Task: estimate the DFT (LDA) result for ZrTiN2 in P-6m2 (-0.75% biaxial strain in the (0001) plane) (remark: doubtful).
Answer: Fermi-surface average of v_F 4.442 10⁵ m/s

Q: What does DFT (PBEsol) give for PtCuGa2 in P4/mmm?
A: The lowest zone-centre optic mode frequency (negative when imaginary) is 72.27 cm^-1.

Task: estimate the hybrid DFT (HSE06) result for ScBN2 in Pna21.
Answer: theoretical lowest direct band-gap energy E_dir 3.149 eV

Task: estimate the rev-vdW-DF2 result for Mg2CdGeO4 in P4mm (lattice fixed to that of Mg2CdSnO4) (remark: doubtful: the gap is so narrow that the bands may be crossed or inverted).
Answer: theoretical lowest direct band-gap energy E_dir 0.943 eV

Task: estimate the DFT (PBE) result for LaNbO4 in I41/a (+0.75% biaxial strain in the (001) plane) (remark: doubtful).
Answer: hole conductivity effective mass (directional harmonic mean) 2.342 m₀

Q: What does DFT (LDA) give for PbGe3Se4 in Pm ((001)-plane biaxial strain: -1.5%)?
A: The V/N is 23 Å³/atom.

Q: What does DFT (PBEsol) give for ordered Ge0.625Si0.375 in Pm?
A: The ΔH_f is 0.0 eV per atom.

Q: What does DFT (PBE) give for MgZnSSe in P3m1 (+1.2% biaxial strain in the (0001) plane)?
A: The electron effective mass m* is 0.16 m₀.

Q: What does DFT (PBEsol) give for ordered Sn0.25Si0.75O2 in R3m?
A: The ΔH_f is -2.4 eV per atom.

Q: What does LAK give for PdPtS2 in Pmm2 (remark: doubtful: the gap is so narrow that the bands may be inverted)?
A: The electron effective mass m* is 0.91 m₀.

Q: What does DFT (r2SCAN) give for a two-dimensional crystal of TiPtS2Se2 (remark: doubtful)?
A: The ionization energy is 5.6 eV.

Task: estimate the DFT (PBEsol) result for ScRh6C2S2 in Pm (lattice fixed to that of ScRh6C2Se2).
Answer: D(E) averaged from about 0.4 eV below to about 0.4 eV above E_F 0.603 states/eV per atom

Q: What does DFT (PBEsol) give for KCeCo2O6 in P4/mmm?
A: The V/N is 11 Å³/atom.

Q: What does PBEsol+D3(BJ) give for CdAlS2Cl in P2/m (at 1.5 GPa)?
A: The electron effective mass m* is 0.26 m₀.

Task: estimate the DFT (PBEsol) result for zirconium mononitride in P6_3/mmc (lattice fixed to that of NbN).
Answer: lowest zone-centre optic mode frequency (negative when imaginary) 220.1 cm^-1

Task: estimate the DFT (PBE) result for Li2TaNbO6 in C2.
Answer: V/N 13 Å³/atom

In experiments on PbCrO4 (Pnma), the volume is 14.40 Å³/atom (diffraction).
Task: estimate the PBEsol+U result for barite-type lead(II) chromate.
Answer: V/N 15 Å³/atom

Task: estimate the PET-OMat-S (machine-learned potential) result for Sr3SnZr2O9 in Cmmm (at 12 GPa).
Answer: V/N 13 Å³/atom

Experiment gives unstrained RbO3Cl (R3m) a refractive index of 1.572 (at 589 nm, in the basal plane).
Q: What does PBE+D3(BJ) give for RbO3Cl in R3m (+1.6% [1-100] uniaxial strain)?
A: The mean high-frequency relative permittivity is 2.302 and the direction-averaged n(0) is 1.517.

In experiments on CdSe (P63mc), the volume is 28.05 Å³/atom (diffraction).
Task: estimate the DFT (LDA) result for wurtzite CdSe in P63mc.
Answer: V/N 27 Å³/atom

Q: What does DFT (PBEsol) give for Cs6ZnSnTe6 in Cm?
A: The calculated density is 4.376 g/cm^3, the ⟨d_NN⟩ is 3.113 Å, the a is 10.14 Å, the unit cell dimension b is 15.00 Å, the unit cell dimension c is 8.941 Å and the conventional unit cell angle β is 102.8 °.

Task: estimate the rev-vdW-DF2 result for MoWS4 in P-6m2.
Answer: electron effective mass m* 0.58 m₀

Task: estimate the DFT (LDA) result for TiSnTe4 in P3m1.
Answer: theoretical energy gap 0.0 eV

Q: What does DFT (PBE) give for Ag2NiSn in F-43m?
A: The D(E) averaged from about 0.2 eV below to about 0.2 eV above E_F is 0.414 states/eV per atom and the Fermi-surface average of v_F is 8.074 10⁵ m/s.

Task: estimate the PBE+D3(BJ) result for PbGeP2 in R3m.
Answer: ΔH_f 0.2 eV per atom

Task: estimate the DFT (PBEsol) result for SnBi2S2Te2 in I-4m2 (remark: doubtful: it includes the strain energy of another functional's geometry).
Answer: ΔH_f -0.1 eV per atom

Task: estimate the DFT (PBEsol) result for Cd2WMoO8 in P2 (+2.4% [001] uniaxial strain).
Answer: V/N 13 Å³/atom

Task: estimate the rev-vdW-DF2 result for WReS4 in P-6m2.
Answer: magnetization M 0.1 Bohr magnetons per atom

Task: estimate the PBEsol0 result for ordered Ge0.5Si0.5C in P6_3mc.
Answer: theoretical energy gap 4.0 eV

Task: estimate the DFT (PBEsol) result for AlSc2N3 in Immm.
Answer: theoretical energy gap 0.4 eV

Q: What does DFT (PBEsol) give for a two-dimensional crystal of molybdic oxide?
A: The a is 3.672 Å, the unit cell dimension b is 3.852 Å, the ⟨d_NN⟩ is 1.760 Å, the z_max − z_min of the atomic positions is 6.277 Å, the smallest first-neighbour distance of oxygen is 1.672 Å and the distance from O to its farthest first-shell neighbor is 1.931 Å.

Q: What does PET-OMat-S (machine-learned potential) give for a two-dimensional crystal of Sn2GeSe6 (ε_biax = +6% in plane)?
A: The lowest zone-centre optic mode frequency (negative when imaginary) is 56.13 cm^-1.